Computed values

zinc blende SeZn, -2.4% uniaxial deformation along [001] / DFT-HSE06 / theoretical Eg: 2.46 eV [expt.: SeZn (F-43m): band gap 2.7 eV (p-type)]
antiperovskite CMgNi3, (001)-plane biaxial strain: -1% / DFT-PBEsol / theoretical Eg: 0.00 eV [expt.: unstrained CMgNi3 (Pm-3m): band gap 0 eV (a metal, no gap)]
LaI3 (P63/m) / HSE06@PBE / theoretical Eg: 4.19 eV [expt.: LaI3 (Cmcm): band gap 3.3 eV]
CuAu-ordered GaAlN2 (P-4m2), +1% biaxial strain in the (001) plane / HSE06@PBE / theoretical Eg: 4.11 eV
CrB-type BV / DFT (LDA) / theoretical Eg: 0.00 eV [expt.: band gap 0 eV (metallic, no gap)]
ordered Sn0.25Si0.75 (P-4m2), (001)-plane biaxial strain: +0.75% / DFT-HSE06 / theoretical Eg: 0.87 eV
hexagonal CdSe / DFT-PBEsol / theoretical Eg: 0.53 eV [expt.: band gap 1.74 eV (α, 298 K)]
AlSb (F-43m), 4 GPa / DFT (LDA) / theoretical Eg: 1.06 eV [expt.: AlSb (F-43m) at ambient pressure: band gap 1.63 eV (300 K, bulk)]
fluorite-type Al2Pt, 1.5 GPa / AM05 / theoretical Eg: 0.00 eV [expt.: Al2Pt (Fm-3m) at ambient pressure: band gap 0 eV (a metal, no gap)]
cristobalite-type BO4P, (100)-plane biaxial strain: +3% / GLLB-SC / theoretical Eg: 11.28 eV
AlMoNiW (F-43m) / DFT-r2SCAN / theoretical Eg: 0.00 eV
zinc-blende GaP (F-43m), +0.8% biaxial strain in the (001) plane / GW (G0W0 from PBE) / theoretical Eg: 2.03 eV [expt.: unstrained GaP (zinc blende, F-43m): band gap 2.26 eV (indirect)]
NaYS2 (R-3m) / DFT-HSE06 / theoretical Eg: 3.23 eV [expt.: NaYS2 (R-3m): band gap 4.01 eV (doped, band edge in photoluminescence excitation)]
ordered LiI0.75Cl0.25 (Pm-3m) / DFT-PBEsol / theoretical Eg: 4.11 eV
calcite-type CCdO3 / HSE06@PBE / theoretical Eg: 4.67 eV
c-BP / DFT-PBE / theoretical Eg: 1.25 eV [expt.: band gap 2.0 eV (zinc blende)]
BAsO4 (I-4), on the lattice of BPO4 / HSE06@PBE / theoretical Eg: 6.55 eV
ordered K0.75Li0.25F (Pm-3m) / optB88-vdW / theoretical Eg: 5.73 eV
Be2N2Sr (I4/mcm) / HSE06@PBE / theoretical Eg: 3.30 eV
Mg2PI (R-3m) / GLLB-SC / theoretical Eg: 2.56 eV
CaO3Si (R-3c), in the CaCO3 lattice / HSE06@PBE / theoretical Eg: 5.56 eV
cubic BAs (F-43m) / DFT (LDA) / theoretical Eg: 1.20 eV [expt.: band gap 1.81 eV (cubic)]
C2HfNTi2 (I4mm) / DFT-r2SCAN / theoretical Eg: 0.00 eV
AgGeLi2 (F-43m) / DFT (LDA) / theoretical Eg: 0.00 eV
CCaN2 (R-3m), (0001) biaxial strain, ε∥ = +1.6%, ε⊥ = 0 / HSE06@PBE / theoretical Eg: 4.70 eV
ordered Ga0.5Sc0.25In0.25N (P4mm) / HSEsol / theoretical Eg: 1.82 eV
rutile O2Sn (P42/mnm), (001)-plane biaxial strain: -2% / DFT-PBEsol (remark: doubtful) / theoretical Eg: 1.10 eV [expt.: unstrained O2Sn (rutile, P42/mnm): band gap 3.7 eV (0 K)]
wurtzite AlN, (0001)-plane biaxial strain: +2% / r²SCAN+rVV10 / theoretical Eg: 4.49 eV [expt.: unstrained AlN (wurtzite, P63mc): band gap 6.2 eV (298 K)]
ordered Sc0.5Al0.5N (P-4m2) / DFT-PBEsol / theoretical Eg: 2.08 eV
GeW (P-6m2) / DFT-PBE / theoretical Eg: 0.00 eV
MoSb (P-6m2) / LDA (VWN) / theoretical Eg: 0.00 eV
C2NbTi (P4/mmm), (1,1) superlattice / vdW-DF-C09 / theoretical Eg: 0.00 eV